We ran SevenNet-0 (machine-learned potential) on FePt3Ga (C2/c) and found that its bulk modulus is 196 GPa.
We ran DFT-PBEsol on ZnGa$_{2}$Se$_{2}$S$_{2}$ (P$\bar{4}$2m) and found that its shear modulus (Hill average) is 30.39 GPa, its Young's modulus (Hill average) is 76.37 GPa, its elastic constant C11 is 79.76 GPa, its elastic constant C12 is 47.56 GPa, its elastic constant C13 is 36.31 GPa and its elastic constant C33 is 72.79 GPa.
We ran SCAN+rVV10 on a (101) slab of MgTi (P4/nmm) (13.7 Å film) and found that its density of states within about 0.2 eV of the Fermi level is 0.712 states/eV per atom.
When a neutral vacant Y site (Va$_{\mathrm{Y}}$) (site 3 of 3) in ordered Y$_{3}$Ta$_{0.5}$Nb$_{0.5}$O$_{7}$ (C2/m) (44-atom cell) is calculated with DD-PBE0, the calculated gap between filled and empty levels is 2.705 eV, the net spin moment of the cell is 3 μB and the largest spin moment on one atom is 0.862 μB.
We ran hybrid DFT (HSE06) on an Ag substitutional on Cu (Ag$_{\mathrm{Cu}}$) (site 2 of 2) in Cu$_{2}$I$_{3}$ (Cc) (1 in 12) and found that its substitution energy is 0.1 eV.
When the (100) surface of MgCdZnS3 (Imm2) (7.9 Å film) is calculated with MS2, the electron affinity is 3.6 eV.
We ran DFT (LDA) on a (11$\bar{2}$0) slab of PdPtGe (P3m1) (6.1 Å film) and found that its calculated band gap is 0.0 eV.
We ran DFT (r2SCAN) on a Ga substitutional on B (Ga$_{\mathrm{B}}$) in PtB (platinum monoboride) (R$\bar{3}$m) (1 in 14) and found that its lattice constant a is 3.176 Å, its lattice constant c is 16.76 Å, its mean distance from the doped site to its 7 nearest neighbours is 2.405 Å and its change in volume per atom is 4.945 %.
When a (010) slab of ordered In$_{0.5}$Ga$_{0.5}$P (Cm) (6.0 Å film) is calculated with hybrid DFT (HSE06), the calculated smallest direct gap is 1.392 eV. In experiments on bulk In0.5Ga0.5P (alloy, F-43m), the band gap is 1.9 eV (295 K).
We ran PET-OMat-S (machine-learned potential) on a neutral Ba vacancy in BaCrNiAs2 (I-4m2) (25-atom cell, from the pure elements) and found that its formation energy is 2.3 eV.
When a Hf substitutional on Sc (Hf$_{\mathrm{Sc}}$) in L21 ScCo$_{2}$Sn (1 in 8) is calculated with DFT-PBEsol, the lattice constant a is 6.125 Å, the mean distance from the doped site to its 8 nearest neighbours is 2.629 Å and the change in volume per atom is 0.330 %.
When ordered In$_{0.5}$Ga$_{0.5}$AlS$_{2}$Se (Cm) is calculated with r²SCAN+D3(BJ), the formation energy is -0.9 eV per atom.